First-principles data

| crystal | symmetry | case | method | result | expt. |
|---|---|---|---|---|---|
| monoclinic B2 C3 Th3 | P2/m | +2% uniaxial strain along [001] | r²SCAN | unit-cell edge length a 3.733 Å; lattice parameter b 3.781 Å; lattice parameter c 9.433 Å; theoretical density 9.546 g/cm^3; average distance from each atom to its closest neighbor 2.077 Å; shortest Th–X distance (X in the first shell) 2.573 Å | B2 C3 Th3 (P2/m): a = 3.703 Å (single crystal, single-crystal X-ray diffraction, on the paper's own axes); unstrained B2 C3 Th3 (P2/m): density 9.94 g/cm³ (from unit cell) |
| SnSi7 | P-43m | +1.5% uniaxial strain along [110], other dimensions held | PBEsol | min. optical phonon freq. at Γ (imag. as negative) 92.58 1/cm | - |